PET-MAD-S 1.6 (machine-learned potential) run on TiNbSi2 (C2/m) (remark: without LO-TO splitting) finished: highest phonon wavenumber at q = 0 (without LO–TO splitting) = 377 cm-1
PBEsol run on Be₄Zn₄S₅Se₃ (P3m1, No. 156) finished: elastic Debye temperature θ_D = 406.8 K
PBEsol+SOC run on ZnGa (R-3m, No. 166) finished: mean density of states in a window of roughly ±0.2 eV centred on E_F = 0.273 states/eV per atom, mean Fermi velocity ⟨v_F⟩ = 14.91 10⁵ m/s
SevenNet-0 (machine-learned potential) run on Mg2GaBiO6 (R3) (remark: without LO-TO splitting) finished: highest phonon wavenumber at q = 0 (without LO–TO splitting) = 581 cm-1
MACE-MPA-0 (machine-learned potential) run on MnFe7 (Fm-3m) (remark: without LO-TO splitting) finished: highest phonon wavenumber at q = 0 (without LO–TO splitting) = 158 cm-1
PBEsol run on RbNaZn₂As₂ (P-3m1, No. 164) finished: elastic Debye temperature θ_D = 269.2 K
LDA (VWN) run on cobalt monoboride (I4₁/amd, No. 141) (remark: doubtful: it includes the strain energy of another functional's geometry) finished: energy per atom referenced to the Cmcm structure = 25.49 meV/atom
PET-MAD-S 1.6 (machine-learned potential) run on In₄PN₃ (Cm, No. 8) finished: lowest Γ-point phonon frequency excluding acoustic modes (imaginary reported as negative) = 64.86 cm-1
PBEsol run on MgCd₄S₃Te₂ (I-4m2, No. 119) finished: formation energy from the elements = -0.60 eV/atom
vdW-DF3-opt1 run on Mg₃CdO₄ (Pmmm, No. 47), uniaxially strained by +1.5% along [100], zero transverse strain finished: energy relative to the unstrained structure = 1.877 meV/atom, axial stress under uniaxial loading (tensile positive) = 4.105 GPa
r2SCAN run on Mo2WRu3Ni6 (C2/m), -2.4% biaxial strain in the (001) plane finished: mean density of states in a window of roughly ±0.4 eV centred on E_F = 0.808 states/eV per atom, energy relative to the unstrained structure = 26.89 meV/atom, average in-plane normal stress (+ tensile, − compressive) = -15.11 GPa
GFN1-xTB (tight binding) run on bcc tungsten, uniaxial [110] strain of +1.5% finished: average volume per atom = 17.2 Å³ per atom [expt.: unstrained W (Im-3m): volume 15.85 Å³/atom (diffraction)]
LDA run on La₂CuLiSi₂ (Amm2, No. 38) finished: mean density of states in a window of roughly ±0.4 eV centred on E_F = 0.440 states/eV per atom
PBEsol+DMFT run on FeCo4Mn (P6/mmm), -2.4% uniaxial strain along [0001] finished: largest long-lived d-shell local moment in the paramagnetic state = 1.350 μ_B, largest instantaneous d-shell moment m_inst = 2.509 μ_B, effective mass enhancement = 2.008
HSE06+BSE run on NaInF₂Cl₂ (P4/mmm, No. 123) finished: median energy of optical transitions = 8.025 eV
r2SCAN run on W₈Al₃B (P422, No. 89) (remark: without LO-TO splitting) finished: highest phonon wavenumber at q = 0 (without LO–TO splitting) = 578 cm-1
r2SCAN run on strontium selenate (I4₁/a, No. 88), biaxially strained by -2.25% in the (001) plane, cell otherwise fixed finished: energy relative to the unstrained structure = 9.212 meV/atom, average in-plane normal stress (+ tensile, − compressive) = -4.995 GPa
MACE-MPA-0 (machine-learned potential) run on Rb₃Cr₃Se₅S (Cm, No. 8) finished: speed of sound (shear waves, polycrystal) = 2.285 km/s, elastic Debye temperature θ_D = 260.0 K
SCAN run on Ga5PAs4 (I-4m2) finished: electron band mass = 0.05 m_0
PBE0 run on SrCaAuBi (F-43m, No. 216) finished: calculated E_g = 0.89 eV
LDA run on RbBrF₂ (P6₃/mmc, No. 194), biaxially strained by -2% in the (0001) plane finished: energy relative to the unstrained structure = 1.158 meV/atom, average in-plane normal stress (+ tensile, − compressive) = -0.376 GPa
HSEsol run on PbTiF₆ (Fm-3m, No. 225) (remark: without LO-TO splitting) finished: highest phonon wavenumber at q = 0 (without LO–TO splitting) = 652 cm-1
PET-MAD-S 1.6+D3(BJ) (machine-learned potential) run on Sr₃CaZn₂N₃Cl₃ (Cm, No. 8) finished: formation energy from the elements = -1.41 eV/atom
PET-MAD-S 1.6 (machine-learned potential) run on Ca₂PdH₄ (I4/mmm, No. 139) finished: formation energy from the elements = -0.59 eV/atom
MACE-MPA-0 (machine-learned potential) run on MgLaSn (P4/nmm, No. 129) finished: lowest Γ-point phonon frequency excluding acoustic modes (imaginary reported as negative) = 51.32 cm-1
r2SCAN run on Sc₆CuAuIn₄ (I4/mmm, No. 139) finished: mean density of states in a window of roughly ±0.4 eV centred on E_F = 0.737 states/eV per atom, highest Γ-point phonon frequency of the simulation cell = 247.4 cm-1, mixing enthalpy with respect to P4/mmm Sc₃AuIn₂ and P4/mmm Sc₃CuIn₂ = 3.083 meV/atom
SCAN run on LaScNi₂Ga₂ (P-3m1, No. 164) finished: average volume per atom = 18.1 Å³ per atom
sX-LDA run on SrPdCu₂ (R-3m, No. 166) (remark: doubtful) finished: mean density of states in a window of roughly ±0.2 eV centred on E_F = 0.334 states/eV per atom
HSE06 run on Zn₃CdSSe₂Te (P1, No. 1) finished: calculated E_g = 2.08 eV
HSE06 run on tetragonal yttrium niobate (I4₁/a, No. 88), biaxially strained by +2.4% in the (001) plane finished: calculated min. direct gap = 5.495 eV [expt.: unstrained YNbO4 (C2/c): band gap 4.4 eV (transmittance)]
PBEsol run on YBS₃ (C2/m, No. 12) (remark: without LO-TO splitting) finished: highest phonon wavenumber at q = 0 (without LO–TO splitting) = 686 cm-1
HSE06 run on Mg4InNbO8 (F-43m) finished: calculated min. direct gap = 4.795 eV